Computed values

V$_{5}$W$_{2}$Re (P4/mmm, No. 123) / DFT (r2SCAN) / shear modulus 60.7 GPa / elastic modulus 169 GPa
Na2NiTe (Cmcm) / DFT (PBE) / formation energy per atom -0.38 eV atom⁻¹
TlBaAsO$_{4}$ (P2$_{1}$2$_{1}$2$_{1}$, No. 19) / HSEsol / mean atomic volume 17.0 Å3/atom
CsAlVF6 (Imma) / DFT (PBE) / magnetization M 0.33 μB per atom
BaAc$_{2}$Si$_{2}$O$_{8}$ (R$\bar{3}$m, No. 166) / DFT (r2SCAN) / ion-clamped dielectric constant 3.65 / lowest zone-centre optical mode frequency -45 cm⁻¹ / maximum zone-center phonon frequency with LO-TO splitting 1005 cm⁻¹
RbMo2F7 (Fm-3m) / r2SCAN+U / mean atomic volume 14.1 Å3/atom
Na$_{5}$InO$_{4}$ (Pmmn, No. 59) / DD-r2SCANH with spin-orbit coupling / DD-r2SCANH minimum direct gap minus fundamental gap 0.00 eV
ordered GeSe$_{0.5}$S$_{0.5}$ (P2$_{1}$/m, No. 11) / a fit to the RPA's screening (on r2SCAN's bands) / screening wave vector 1.24 Å⁻¹
FeNiAl$_{2}$ (Fm$\bar{3}$m, No. 225), spin polarization neglected / DFT (r2SCAN) / shear modulus 117 GPa / elastic modulus 292 GPa
FeSbO4 (I41md) / PBE0 / formation energy per atom -1.57 eV atom⁻¹
Na$_{3}$Mn$_{2}$AuO$_{6}$ (C2/m, No. 12) / r2SCAN+U+rVV10 / formation energy per atom -1.65 eV atom⁻¹
Ca2HfO4 (P21/c), gap: HSE06, wavelength: 589, thickness: 500 / r2SCAN+rVV10 / computed Kane parameter E$_{p}$ for the transition across the lowest direct bandgap 0.44 eV
Ta5Pd2H5 (I4mm) / DFT (r2SCAN) / formation energy per atom -0.20 eV atom⁻¹
La$_{3}$O$_{4}$I (P4/mmm, No. 123) / hybrid DFT (HSE06) / computed band gap 3.97 eV
NaCd$_{4}$As$_{3}$ (R$\bar{3}$m, No. 166) / DFT (r2SCAN) / incompressibility 41 GPa
ScMn$_{8}$Ge$_{4}$ (P6/mmm, No. 191) / DFT (r2SCAN) / mass per unit volume 6.95 g cm⁻³ / decomposition energy ΔE$_{d}$ (compound minus competing phases) 148 meV/atom / atomization energy per atom 3.63 eV atom⁻¹ / total density of states (TDOS) at E$_{F}$ 0.52 per eV per atom
Be2CO4 (I-42d) / DFT (PBE) / formation energy per atom -1.89 eV atom⁻¹
SrNi2B2 (C2/c) / DFT (r2SCAN) / mean atomic volume 13.1 Å3/atom
BaCu$_{2}$As$_{4}$ (I4/mmm, No. 139) / DFT (r2SCAN) / magnetization M 0.00 μB per atom
TiVO4 (Cmmm) / hybrid DFT (HSE06) / formation energy per atom -2.86 eV atom⁻¹
RbCrH3 (P63/mmc) / DFT (r2SCAN) / formation energy per atom -0.16 eV atom⁻¹
Li$_{2}$(IO$_{3}$)$_{2}$(O$_{2}$) (P1, No. 1) / DFT (r2SCAN) / mean atomic volume 15.5 Å3/atom [observed: Li2(IO3)2(O2) (P21/c): volume 14.40 Å³/atom (diffraction)]
CaMoF6 (P-1) / r2SCAN+U / mass per unit volume 3.03 g cm⁻³ / decomposition energy ΔE$_{d}$ (compound minus competing phases) -33 meV/atom
ThNiSi (I41md), (112) surface, no spin / DFT (r2SCAN) / surface formation energy 1.41 J m-2